Calculated properties

formula, space group, case, theory, result, lab value
Ti2SSeTe2, P3m1, -, rVV10+SOC, theoretical Eg 0.0 eV, -
Nb9Fe2Ru, C2/m, -, GGA-PBEsol, frequency of the lowest Γ-point optical mode (negative values denote imaginary frequencies) 104.5 cm-1, -
InGa3NAs3, Pm, (010) plane strained biaxially by +3%, DFT-LDA, cell volume per atom 21 Å^3/atom, -
GaAlAsSb, R3m, (0001) plane strained biaxially by -2%, GGA-PBEsol, cell volume per atom 25 Å^3/atom, -
LuRu, Pm-3m, -, rev-vdW-DF2, density of states within about 0.2 eV of the Fermi energy 1.058 states/eV per atom; average electron speed at the Fermi level 4.810 10⁵ m/s, -
chloromagnesite (magnesium dichloride), -, -, RPA@r2SCAN, ΔEf -2.2 eV/atom, formation enthalpy = -2.23 eV/atom
Ag2CdGeS2Se2, Fmm2, -, B1WC, theoretical Eg 1.1 eV, -
indium orthovanadate (InVO4), I4_1/amd, -, r2SCAN+rVV10, cell volume per atom 12 Å^3/atom, InVO4 (Cmcm): volume = 13.53 Å³/atom (diffraction)